Calculated properties

formula & symmetry & case & theory & result & lab value \\
\hline
tetragonal LaYAl₂O₆ & P4/mmm, no. 123 & ε_biax = +1.5% in the (001) plane & GGA-PBE & a 5.416 Å; unit-cell edge length c 3.726 Å; ρ_calc 5.740 g/cm³; mean NN distance 2.046 Å; shortest O–X distance (X in the first shell) 1.863 Å; longest center-to-vertex distance in the O coordination polyhedron 1.915 Å & - \\
Fe2PtPdNi4 & Pmmm & -2% biaxial strain in the (001) plane & GGA-PBEsol & a 3.539 Å; unit cell dimension b 3.555 Å; unit-cell edge length c 7.410 Å; ρ_calc 11.54 g/cm³; mean NN distance 2.508 Å; shortest Fe–X distance (X in the first shell) 2.508 Å & - \\
Hf2ZrMoN4 & P3m1 & +2.4% uniaxial strain along [11-20] & GGA-PBEsol & a 3.053 Å; unit-cell edge length c 11.28 Å; ρ_calc 10.81 g/cm³; mean NN distance 2.235 Å; shortest N–X distance (X in the first shell) 2.205 Å; longest center-to-vertex distance in the N coordination polyhedron 2.347 Å & - \\
rhombohedral AuBiSbCl & R3m, no. 160 & at 1 gigapascals & GGA-PBE & a 4.197 Å; unit-cell edge length c 26.21 Å; ρ_calc 7.015 g/cm³; mean NN distance 2.694 Å; mean distance d_avg of the 4 nearest atoms from the Au site 2.664 Å & - \\
orthorhombic SnSi₂ & Imm2, no. 44 & - & GGA-PBE & a 4.138 Å; unit cell dimension b 12.42 Å; unit-cell edge length c 5.874 Å; ρ_calc 3.849 g/cm³; mean NN distance 2.455 Å; shortest Sn–X distance (X in the first shell) 2.598 Å & - \\
orthorhombic Ti₄V₃MoN₄ & Pmm2, no. 25 & ε_biax = +1.5% in the (010) plane & GGA-PBEsol & a 3.986 Å; unit cell dimension b 4.160 Å; unit-cell edge length c 8.648 Å; ρ_calc 5.747 g/cm³; mean NN distance 1.990 Å; shortest N–X distance (X in the first shell) 1.947 Å & - \\
cubic Cr₂AgTe₄ & Fd3̄m, no. 227 & - & GGA-PBEsol & a 11.28 Å; ρ_calc 6.690 g/cm³; mean NN distance 2.683 Å; shortest Te–X distance (X in the first shell) 2.682 Å; longest center-to-vertex distance in the Te coordination polyhedron 2.688 Å & a = 11.371 Å (diffraction) \\
orthorhombic W₂Nb₃ & Fmmm, no. 69 & ε_biax = +2% in the (001) plane & GGA-PBEsol & a 3.268 Å; unit cell dimension b 4.621 Å; unit-cell edge length c 22.44 Å; ρ_calc 12.67 g/cm³; mean NN distance 2.743 Å; shortest W–X distance (X in the first shell) 2.681 Å & - \\
tetragonal Mn₂AuZn & P4/mmm, no. 123 & - & GGA-PBE & a 3.230 Å; unit-cell edge length c 5.812 Å; ρ_calc 10.19 g/cm³; mean NN distance 2.689 Å; shortest Mn–X distance (X in the first shell) 2.671 Å; longest center-to-vertex distance in the Mn coordination polyhedron 3.230 Å & - \\
monoclinic CrTiCN & Cm, no. 8 & - & GGA-PBEsol & a 5.063 Å; unit cell dimension b 2.991 Å; unit-cell edge length c 5.044 Å; ρ_calc 5.824 g/cm³; mean NN distance 2.052 Å; β angle of the conventional unit cell 110.0 deg & - \\
orthorhombic Sr₂ScTaO₆ & Amm2, no. 38 & - & GGA-PBEsol & a 8.138 Å; unit cell dimension b 5.698 Å; unit-cell edge length c 5.700 Å; ρ_calc 6.246 g/cm³; mean NN distance 2.120 Å; shortest Ta–X distance (X in the first shell) 1.943 Å & - \\
rock-salt AgCl & - & - & DFT-LDA & a 5.359 Å; ρ_calc 6.187 g/cm³; mean NN distance 2.679 Å; shortest Ag–X distance (X in the first shell) 2.679 Å; longest center-to-vertex distance in the Ag coordination polyhedron 2.679 Å & a = 5.556 Å (rock salt), density 5.56 g/cm³ (single crystal, 293 K) \\
orthorhombic Co₂Ge & Pnma, no. 62 & ε_biax = +2% in the (010) plane & GGA-PBEsol & a 5.059 Å; unit cell dimension b 3.710 Å; unit-cell edge length c 7.291 Å; ρ_calc 9.246 g/cm³; mean NN distance 2.350 Å; shortest Co–X distance (X in the first shell) 2.333 Å & Co2Ge (orthorhombic Co2Si-type, Pnma): a = 5.02, b = 3.82, c = 7.26 Å (XRD, on the paper's own axes); unstrained Co2Ge (hexagonal, P63/mmc): density 8.91 g/cm³ (theoretical) \\
rhombohedral Cs₂HF & R3̄m, no. 166 & uniaxial strain ∥ [0001]: +1.2% & GGA-PBE & a 4.405 Å; unit-cell edge length c 22.03 Å; ρ_calc 3.847 g/cm³; mean NN distance 3.113 Å; shortest F–X distance (X in the first shell) 3.090 Å; longest center-to-vertex distance in the F coordination polyhedron 3.090 Å & - \\
MnFe3P4O16 & Pm & - & PBE+U & a 4.876 Å; unit cell dimension b 5.930 Å; unit-cell edge length c 9.930 Å; β angle of the conventional unit cell 90.50 deg & - \\
tetragonal AlTaO₄ & I4̄m2, no. 119 & ε_biax = -3% in the (001) plane & GGA-PBE & a 3.723 Å; unit-cell edge length c 9.948 Å; ρ_calc 6.549 g/cm³; mean NN distance 1.924 Å; shortest O–X distance (X in the first shell) 1.915 Å; longest center-to-vertex distance in the O coordination polyhedron 2.039 Å & unstrained AlTaO4 (alumotantite, Pbcn): density 7.47 g/cm³ \\